First-principles data

With HSE06, we obtain for TiSn2O4 (space group P42/mbc) a computed smallest valence-to-conduction band separation at the same k-point of 2.00 eV and a computed SOC-corrected band gap of 1.95 eV. Experiment gives it a band gap of 1.5 eV (powder, surface photovoltage spectroscopy) and an optical gap of 1.5 eV (roughly, the onset of the photovoltage, at an unstated temperature, by surface photovoltage spectroscopy, on a powder).
With r2SCAN, we obtain for LiAlS2 (space group Pna21) a lattice thermal conductivity κ$_a$ at 300 K from r2SCAN BTE calculations of 16.57 W/(m·K), a κ$_{ph}$(300 K) parallel to b from the Peierls–Boltzmann equation at the r²SCAN level of 15.63 W/(m·K), a r2SCAN BTE lattice thermal conductivity along c at 300 K of 18.48 W/(m·K), a Λ at κ$_{cum}$/κ$_L$ = 0.5 (r2SCAN phonon BTE, 300 K) of 143.2 nm, an isotropic average of the lattice thermal conductivity tensor at 300 K without isotopic disorder (phonon Boltzmann equation, r2SCAN meta-GGA) of 17.11 W/(m·K) and a r2SCAN BTE 4ph share of heat-carrying phonon scattering at T = 300 K of 11.0 %.